DFT results

crystal & space group & theory & mean atomic volume [Å³ per atom] & measured \\
\hline
magnesium silicon phosphide (MgSiP$_{2}$) & Cm, No. 8 & PBEsol & 20.8 & MgSiP2 (I-42d): volume 20.65 Å³/atom (diffraction) \\